Sn2HgC3N6 (C2/m) by DFT (PBEsol) (remark: without LO-TO splitting) → highest zone-center phonon 2091 cm-1
La2BiSbO4Te2 (Amm2) by hybrid DFT (HSE06) → calculated band gap 1.3 eV
Ga2Al4Sb3As3 (Cm) by MACE-MPA-0 (machine-learned potential) → volume 27 Å³/atom
CBr3F3Si (C2/m) by rVV10 → volume 23 Å³/atom
ZrAuSb (Pnma) by DFT (LDA) (remark: doubtful: it includes the strain energy of another functional's geometry) → formation energy -0.4 eV/atom
AuCu (Pm-3m) by LDA (VWN) → calculated band gap 0.0 eV
PbMg2S3 (P3m1) by DFT (PBEsol) → formation energy -1.0 eV/atom
CaRh5 (P6/mmm) by DFT (r2SCAN) → calculated band gap 0.0 eV
Ag5Ga4 (I4/mmm) by DFT (PBEsol) → density of states within about 0.2 eV of the Fermi level 0.308 states/eV per atom
Sr3Mg2Ag2Sb4 (P-3m1) by PET-MAD-S 1.6 (machine-learned potential) → shear modulus (Hill average) 27.84 GPa, Young's modulus (Hill average) 68.24 GPa, elastic constant C11 91.22 GPa, elastic constant C12 30.67 GPa, elastic constant C13 20.05 GPa, elastic constant C33 59.99 GPa
BAl4AsSb4 (Imm2) by mBJ → calculated band gap 0.4 eV
Hf3ZrS8 (R-3m), +3.6% uniaxial strain along [1-100] by rev-vdW-DF2 → electron effective mass 0.45 m_e
GaAl2B2P5 (R3m) by PET-MAD-S 1.6 (machine-learned potential) → bulk modulus 104 GPa
FeMn (Pm-3m) by PBEsol+SOC (remark: doubtful: the result may owe much to the strain of another method's geometry) → largest spin moment on one atom 1.798 μB
MgSc2Se2S2 (C2) by hybrid DFT (HSE06) → calculated band gap 3.3 eV
BaHfN2O8 (P-3m1) by DFT (r2SCAN) → onset of strong absorption (10 per μm) 5.072 eV, reflectance at 589 nm 8.725 %, refractive index at 589 nm 1.838, extinction coefficient at 589 nm 0.000, refractive index at 193 nm 2.374, extinction coefficient at 193 nm 0.384
Mg2HgZn2Se5 (I-4m2) by DFT (PBEsol) → hole mass (harmonic mean over directions) 0.296 m_e
Ga2ClBr5 (Pm) by evGW0@r2SCAN (remark: doubtful: differences from other cells or methods may come from unequal k-meshes, smearings or other settings) → calculated smallest direct gap 6.826 eV
W3Se3S2Te (Cm), +2.25% shear strain between [100] and [010] by r2SCAN+D3(BJ) → onset of strong absorption (10 per μm) 1.829 eV, reflectance at 589 nm 39.53 %, refractive index at 589 nm 4.317, extinction coefficient at 589 nm 0.536, refractive index at 193 nm 2.015, extinction coefficient at 193 nm 2.327
TaNb2Mo4 (R3m) by PET-OMAD-S (machine-learned potential) (remark: without LO-TO splitting) → highest zone-center phonon 229 cm-1
CsSbF4 (cesium tetrafluoroantimonate) (C2), on the lattice of CsAsF4 by DD-r2SCANH → calculated band gap 7.9 eV
NbRh4Al (F-43m) by PET-OMat-S (machine-learned potential) → longitudinal speed of sound in a polycrystal 5.706 km/s, transverse speed of sound in a polycrystal 2.747 km/s, elastic Debye temperature 368.4 K
Al2P4N3As3 (Amm2), on the lattice of Al2B4N3As3 by HSE06+D3(BJ) → density of states within about 0.4 eV of the Fermi level 0.221 states/eV per atom
MoAu8 (I4/mmm), on the lattice of MoIr8 by HISS → calculated band gap 0.0 eV
InGa3Al3As7 (R3m), -1.5% biaxial strain in the (0001) plane by DFT (PBEsol) → calculated smallest direct gap 0.397 eV
Ta3Ti4 (I4/mmm) by DFT (r2SCAN) (remark: doubtful: it relaxed to a cell whose proportions differ from the given one's by over 8%; without LO-TO splitting) → highest zone-center phonon 218 cm-1
Na2LaRuO6 (Fm-3m) by BEEF-vdW → formation energy -1.7 eV/atom
Co2SiGe (P21) by DFT (PBEsol) → formation energy -0.5 eV/atom
FeCo2Ga (P4/mmm) by hybrid DFT (HSE06) (remark: doubtful: it includes the strain energy of another functional's geometry) → formation energy -0.3 eV/atom [experiment: FeCo2Ga (Fm-3m): formation enthalpy -103.2 kJ/mol (powder, 298 K, high-temperature direct synthesis calorimetry)]
ZrAu5Ag2 (I4/mmm) by MACE-MPA-0 (machine-learned potential) → lowest optical phonon at the zone centre (negative if imaginary) 51.40 cm⁻¹
TiMnIrPd (P4_2/mmc) by PET-OMat-S (machine-learned potential) → volume 14 Å³/atom
AgCu5 (P-3m1) by DFT (r2SCAN) → volume 13 Å³/atom